First-principles data

* Pd9TaTi6 (P4/mmm, no. 123): r²SCAN theoretical density 9.50 g/cc, signed distance to the hull of all other phases (positive above) 23 meV atom⁻¹, cohesive energy (E_coh) 5.11 eV atom⁻¹, Fermi-level density of states 0.76 per eV per atom
* rhombohedral AlLaO3 (R-3c, no. 167), interstitial lithium atom (Li(i)): r²SCAN, against HSE06's band edges donor level below the CBM 0.44 eV, distance of the deepest charge transition level from the closer band edge 0.44 eV
* AuYGe (0001) surface (P63mc, no. 186): r²SCAN γ_surf 1.39 J m-2
* HgAg2GeSe4 (I-4, no. 82): HSE06 with spin-orbit coupling ΔE_g (smallest vertical gap minus band gap, HSE06 with SOC) 0.00 eV, decrease in the HSE06 bandgap on including SOC 0.10 eV
* NbO5As (P212121, no. 19): r²SCAN net magnetization 0.00 μB per atom
* W2P (011) surface (P21/m, no. 11): r²SCAN γ_surf 2.31 J m-2
* Ti3Pt2C2 (R-3m): r²SCAN bulk modulus B 219 GPa
* SnPbRb4Ge2 (I-4, no. 82): r²SCAN+rVV10 bulk modulus B 15 GPa
* AlCuCl4 (Pbca, no. 61): HSE06+D3 volume per atom 23.7 A^3/atom [expt.: AlCuCl4 (Pna21): volume = 25.06 Å³/atom (293 K, diffraction)]
* Co2FeSi3 (P212121, no. 19): r²SCAN bulk modulus B 230 GPa
* Ga6AuBiBa4Se10S6 (Pm, no. 6): r²SCAN volume per atom 28.9 A^3/atom
* Re3Si (P42/n): r²SCAN formation energy -0.11 eV atom⁻¹ [expt.: Re3Si (phase not stated): formation enthalpy = -12.6 kcal/mol (298 K)]
* cubic antiperovskite Sr3GeO (Pm-3m): r²SCAN+rVV10 bulk modulus B 53 GPa
* Re2MgN4 (Pnnm, no. 58): r²SCAN formation energy -0.54 eV atom⁻¹
* CaY2HfTe6 (C2/m): r²SCAN+rVV10 net magnetization 0.00 μB per atom
* Au2Ba2Ge (001) surface (Immm, no. 71): r²SCAN γ_surf 0.59 J m-2
* V2CuAg5O8 (011) surface (P1, no. 1): r²SCAN (remark: may be polar) γ_surf 0.50 J m-2
* Mg4SrLi6Si2Te2Se2 (R-3m, no. 166): r²SCAN ε_∞ (r2SCAN) 6.86
* Ga13Cs6Ge13As8 (F-43m, no. 216): r²SCAN+rVV10 bulk modulus B 55 GPa
* Al4Zn7Cu6Se16 (P1, no. 1): HSE theoretical smallest direct band-gap energy E_g,dir 1.77 eV
* V2PaSi2C (P4/mmm, no. 123): r²SCAN theoretical density 7.78 g/cc, signed distance to the hull of all other phases (positive above) -62 meV atom⁻¹, cohesive energy (E_coh) 6.13 eV atom⁻¹, Fermi-level density of states 0.51 per eV per atom
* Sc3LuO6 (Ia-3, no. 206): HSE net magnetization 0.00 μB per atom
* Cd3Mg3Cs4Te8 (I222, no. 23), substitutional lithium on the magnesium site (Li(Mg)): r²SCAN+rVV10, against HSE06's band edges acceptor level position above E_v 0.71 eV, distance of the deepest charge transition level from the closer band edge 0.71 eV
* PbLi2TeO6 (11-20) surface (R3, no. 146): HSE06, as a correction to r²SCAN+rVV10 ionization potential from the HSE06 hybrid functional 9.08 eV, E_vac − E_C (HSE06) 6.54 eV